Computed values

As measured, Li3N (P6/mmm) has a volume of 11.36 Å³/atom (diffraction). At the AM05 level, alpha-Li<sub>3</sub>N shows a volume per atom of 11.4 A^3/atom.

At the PBE+D3(BJ) level, NbMoS<sub>3</sub>Se (P3m1) shows a volume per atom of 18.6 A^3/atom.